{"formula": "antifluorite K2Se", "sg": "#225", "xc": "DFT-r2SCAN", "theoretical bandgap energy [eV]": 2.54}
{"formula": "GaAl2N3", "sg": "P3m1", "xc": "GW (G0W0 from PBE)", "theoretical bandgap energy [eV]": 4.22, "lab value": "GaAl2N3 (alloy, P63mc): band gap 4.87 eV (film, optical transmittance and reflectance)"}
{"formula": "Al2GaNP2", "sg": "#156", "case": "-1.5% (0001) biaxial strain", "xc": "rSCAN", "theoretical bandgap energy [eV]": 0.47}
{"formula": "GaAs", "case": "+3% (111) biaxial strain", "xc": "HSE06@PBE", "remark": "doubtful: the step to a band edge, which was taken from another method's bands, may not hold here", "theoretical bandgap energy [eV]": 0.00, "lab value": "unstrained GaAs (zincblende, F-43m): band gap 1.43 eV"}
{"formula": "LiBC", "sg": "#194", "case": "-0.5% [1-100] uniaxial strain", "xc": "WC", "theoretical bandgap energy [eV]": 0.79}
{"formula": "ZnTe", "sg": "F-43m", "case": "+3% biaxial strain in the (001) plane", "xc": "DFT-HSE06", "theoretical bandgap energy [eV]": 1.99, "lab value": "unstrained ZnTe (sphalerite, F-43m): band gap 2.2 eV"}
{"formula": "cotunnite-type BaCl2", "xc": "SCAN", "theoretical bandgap energy [eV]": 5.55}
{"formula": "ZnCuO2", "sg": "#122", "xc": "DFT-r2SCAN", "theoretical bandgap energy [eV]": 0.00}
{"formula": "NbTa2N3", "sg": "#155", "case": "+2.4% (0001) biaxial strain", "xc": "DFT-HSE06", "theoretical bandgap energy [eV]": 0.00}
{"formula": "zinc-blende InSb", "sg": "F-43m", "xc": "DFT-r2SCAN", "remark": "doubtful: so small a gap may close between the k-points", "theoretical bandgap energy [eV]": 0.02, "lab value": "band gap 0.18 eV (cubic, 300 K)"}
{"formula": "TiIn2", "sg": "I4/mmm", "xc": "DFT-PBEsol", "theoretical bandgap energy [eV]": 0.00}
{"formula": "NbTiHf2N4", "sg": "#119", "xc": "DFT-r2SCAN", "theoretical bandgap energy [eV]": 0.00}
{"formula": "ordered Mg0.5Hg0.5S", "sg": "#115", "case": "-1% (001) biaxial strain", "xc": "GW (G0W0 from PBE)", "theoretical bandgap energy [eV]": 1.98}
{"formula": "MoZn3", "sg": "P63/mmc", "xc": "DFT-PBE", "theoretical bandgap energy [eV]": 0.00}
{"formula": "2H-NbLiS2", "sg": "#194", "case": "pressurized to 3 GPa", "xc": "PBE0@PBE", "theoretical bandgap energy [eV]": 1.71}
{"formula": "TiZrN", "sg": "#31", "xc": "DFT-r2SCAN", "theoretical bandgap energy [eV]": 0.00}
{"formula": "altaite (PbTe)", "xc": "DFT-HSE06", "theoretical bandgap energy [eV]": 1.08, "lab value": "band gap 0.3 eV (298 K)"}
{"formula": "delafossite GaCuO2", "sg": "#166", "case": "uniaxial [0001] strain of +3.6%, laterally clamped", "xc": "DFT-PBEsol", "theoretical bandgap energy [eV]": 0.63, "lab value": "unstrained GaCuO2 (R-3m): band gap 2.55 eV (powder, optical absorption)"}
{"formula": "B1 KF", "case": "pressurized to 3 GPa", "xc": "GW (G0W0 from PBE)", "theoretical bandgap energy [eV]": 10.25, "lab value": "KF (Fm-3m) at ambient pressure: band gap 10.8 eV"}
{"formula": "PbBa3F8", "sg": "#221", "xc": "DFT-HSE06", "theoretical bandgap energy [eV]": 6.92}
{"formula": "rock-salt CaO", "sg": "Fm-3m", "xc": "DFT-r2SCAN", "theoretical bandgap energy [eV]": 4.21, "lab value": "band gap 7.0 eV (NaCl type, approximate value)"}
{"formula": "TiGe3", "sg": "#139", "xc": "DFT-PBE", "theoretical bandgap energy [eV]": 0.00}
{"formula": "AlN", "xc": "GW (G0W0 from PBEsol)", "theoretical bandgap energy [eV]": 5.79, "lab value": "band gap 6.2 eV (adamantine, 300 K)"}
{"formula": "InP", "xc": "DFT-HSE06", "theoretical bandgap energy [eV]": 1.47, "lab value": "band gap 1.34 eV (zinc blende, 300 K)"}